With DFT (r2SCAN), we obtain for sulvanite-type Cu<sub>3</sub>TaS<sub>4</sub> an ε<sub>∞</sub> (r2SCAN) of 5.53.
With DFT (r2SCAN), we obtain for CdAsP in I212121 an ε<sub>∞</sub> (r2SCAN) of 11.00.
With DFT (r2SCAN), we obtain for PrAsTe in Pnma an ε<sub>∞</sub> (r2SCAN) of 17.93.
Calculations on In2GeTe in I-42d with DFT (r2SCAN) yield an ε<sub>∞</sub> (r2SCAN) of 14.89.
Calculations on BaPdS<sub>2</sub> in Cmcm with DFT (r2SCAN) yield an ε<sub>∞</sub> (r2SCAN) of 7.01.
Calculations on Mg<sub>2</sub>TeS in I-42d with DFT (r2SCAN) yield an ε<sub>∞</sub> (r2SCAN) of 4.52.
Calculations on Nd<sub>2</sub>CdO<sub>2</sub>Se<sub>2</sub> in P4<sub>2</sub>/nmc with DFT (r2SCAN) yield an ε<sub>∞</sub> (r2SCAN) of 6.01.
Calculations on GaAlP<sub>2</sub> in P-4m2 with DFT (r2SCAN) yield an ε<sub>∞</sub> (r2SCAN) of 8.31.
With DFT (r2SCAN), we obtain for TbSF in P4/nmm an ε<sub>∞</sub> (r2SCAN) of 5.37.
Calculations on 3R-InSe with DFT (r2SCAN) yield an ε<sub>∞</sub> (r2SCAN) of 7.22. As measured, it has an electronic permittivity of 7 (layered, along c, reflectivity).
Calculations on InSn<sub>2</sub>I<sub>5</sub> in I4/mcm with DFT (r2SCAN) yield an ε<sub>∞</sub> (r2SCAN) of 7.91.
With DFT (r2SCAN), we obtain for Te<sub>2</sub>O<sub>5</sub> in P2<sub>1</sub> an ε<sub>∞</sub> (r2SCAN) of 4.32.
Calculations on Rb<sub>2</sub>InTe<sub>2</sub> in P2<sub>1</sub>/c with DFT (r2SCAN) yield an ε<sub>∞</sub> (r2SCAN) of 5.72.
With DFT (r2SCAN), we obtain for ThGeO4 in I41/a an ε<sub>∞</sub> (r2SCAN) of 4.11.
With DFT (r2SCAN), we obtain for Zn<sub>4</sub>Se<sub>3</sub>S in R3m an ε<sub>∞</sub> (r2SCAN) of 6.15.
Calculations on CaBi2O6 in P-31m with DFT (r2SCAN) yield an ε<sub>∞</sub> (r2SCAN) of 4.30.